First-principles data

Formula & Symmetry & Functional & Net moment [μB/atom] & observed \\
\hline
NdZnPO & R-3m & BEEF-vdW & 0.8 & saturation moment per atom = 0.42 μB (trigonal rhombohedral bilayer triangular lattice, single crystal, in a saturating field, magnetization) \\